Calculated properties

| Compound | Symmetry | System | Theory | Remark | Result | observed |
|---|---|---|---|---|---|---|
| Janus SnSSe | P3m1 | freestanding sheet, 3-layer stack | PBEsol+D3(BJ) | - | computed band gap Eg 0.6 eV | SnSSe (alloy, P-3m1): band gap = 1.59 eV (nanostructure, diffuse reflectance) |
| B3N2P | P3m1 | oxygen-for-nitrogen substitution (O_N) (site 1 of 2), dopant: O, 25% | DFT (PBEsol) | - | average DOS within approximately ±0.4 eV of the Fermi level 0.074 states/eV per atom | - |
| AsSbBrCl2I3 | - | freestanding sheet | r2SCAN meta-GGA | - | alloy formation energy referenced to the corresponding AsSbCl3I3 and AsSbBr3I3 sheets 0.961 meV atom⁻¹ | - |
| HgZnSeTe | P3m1 | (11-20) surface, 6.5 Å film | HSE03 | - | computed min. direct gap 1.954 eV | - |
| cubic spinel ZnIn2O4 | - | - | revPBE+D3 | doubtful: it includes the strain energy of another functional's geometry | formation enthalpy -1.5 eV atom⁻¹ | - |
| CaSi2 | - | (11-20) film, about 12 Å thick | DFT (PBEsol) | - | work function Φ 4.0 eV | - |
| SnSiO4 | C222_1 | - | DFT (PBE) | - | unit cell dimension a 7.432 Å; b-axis length 7.442 Å; lattice constant c 7.571 Å | - |
| CuAl4 | - | (001) film, about 12 Å thick ({311} on the underlying cubic axes), with Sn for the outermost Al | PBE+D3(BJ) | doubtful | average DOS within approximately ±0.2 eV of the Fermi level 0.289 states/eV per atom | - |
| Li2RhPtGa4 | R-3m | - | PET-MAD-S 1.6 (machine-learned potential) | - | lowest zone-centre optic mode frequency (negative when imaginary) 61.04 cm^-1 | - |
| orthorhombic MgGeN2 | - | - | DFT (PBEsol) | - | computed band gap Eg 2.5 eV | MgGeN2 (Pna21): band gap = 4.28 eV (film, optical transmittance) |
| W3Mo2 | Fmmm | (010) surface, 6.7 Å film | optB88-vdW | doubtful: it includes the strain energy of another functional's geometry | γ_surf 3.3 J m⁻² | - |
| Cu3Au-type TiZn3 | - | (111) surface plane, 6.7 Å thick | DFT (PBEsol) | - | γ_surf 1.7 J m⁻² | - |
| MgO | - | (10-10)-oriented slab, thickness ≈ 14 Å | HSE06@PBE | - | computed min. direct gap 4.632 eV | - |
| NbMo5 | Cmmm | - | DFT-LDA | - | computed band gap Eg 0.0 eV | - |
| Cd2As3P | C2 | - | DFT-LDA | - | formation enthalpy 0.0 eV atom⁻¹ | - |
| awaruite (Ni3Fe) | - | (111) surface plane, 8.1 Å thick | DFT (PBEsol) | - | net magnetic moment μ 1.2 μB/atom | - |
| ScCu2N2I | P-6m2 | neutral N vacancy, 24-atom cell | LAK | - | average DOS within approximately ±0.4 eV of the Fermi level 0.457 states/eV per atom | - |
| SnGe7SSe7 | Pm | neutral Se vacancy (site 4 of 7), 32-atom cell, from the pure elements | PET-OMAD-S (machine-learned potential) | doubtful: it includes the strain energy of another functional's geometry | E_form 1.6 eV | - |
| ZrSeTe | P3m1 | neutral selenium monovacancy (V_Se), 27-site supercell, all Δμ = 0 relative to the elemental phases | DFT-LDA | - | E_form 3.4 eV | - |
| Ta2Hf2CN3 | P-6m2 | zirconium-for-hafnium substitution (Zr_Hf), on 1 of 8 sublattice sites | r2SCAN meta-GGA | doubtful | substitution energy E_sub 0.0 eV | - |
| CoNi2Si6 | I4/mmm | (100) surface plane, 3.8 Å thick | DFT (PBE) | - | work function Φ 4.5 eV | - |
| MgCdSSe | R3m | - | HSE06@PBE | - | computed widest gap in the density of states around EF 2.610 eV; computed gap between the highest occupied and lowest unoccupied levels 2.610 eV | - |
| tetragonal scheelite BiVO4 | I4_1/a | (001) surface plane, 5.9 Å thick | DFT (PBE) | - | nearest-neighbor distance averaged over all atoms 1.825 Å; slab thickness d between the centres of the outermost atoms 4.645 Å; minimum nearest-neighbour distance 1.661 Å | - |
| Li2PdH4 | I4/mmm | neutral H vacancy, 28-atom cell | vdW-DF-C09 | doubtful: the moment doesn't fit the electron count, so bands are partly filled on this k-mesh | computed widest gap in the density of states around EF 0.999 eV; computed gap between the highest occupied and lowest unoccupied levels 0.000 eV | - |
| Si3Ge | P3m1 | - | rev-vdW-DF2 | - | ΔE_mix vs. P63/mmc Si and P63/mmc Ge 26.14 meV atom⁻¹ | - |
| zinc-blende BAs | - | (110) surface plane, 15.2 Å thick | DFT-LDA | - | CBM depth below vacuum 5.1 eV | - |
| AlIn2As3 | Cmc2_1 | - | mBJ | - | computed band gap Eg 1.3 eV | - |
| W3MoSe8 | P-6m2 | neutral selenium monovacancy (V_Se) (site 2 of 4), 36-site supercell, all Δμ = 0 relative to the elemental phases | DFT-LDA | doubtful: it includes the strain energy of another functional's geometry | E_form 3.2 eV | - |
| PrAlO3 | R-3c | - | DFT (PBE) | - | cell volume per atom 11 A^3/atom | volume = 10.78 Å³/atom (diffraction) |
| MoB4 | Immm | (110) surface plane, 10.2 Å thick | PET-OMat-S (machine-learned potential) | - | γ_surf 1.8 J m⁻² | - |
| Nb4TaC2N3 | Pm | - | DFT (PBE) | - | mass density 9.242 g/cm³; nearest-neighbor distance averaged over all atoms 2.237 Å; unit cell dimension a 5.184 Å; b-axis length 2.866 Å; lattice constant c 7.915 Å; conventional unit-cell parameter β 109.1 deg | - |
| TiNbSi4 | F222 | (110) surface plane, 4.2 Å thick | r2SCAN+rVV10 | - | average DOS within approximately ±0.2 eV of the Fermi level 0.683 states/eV per atom | - |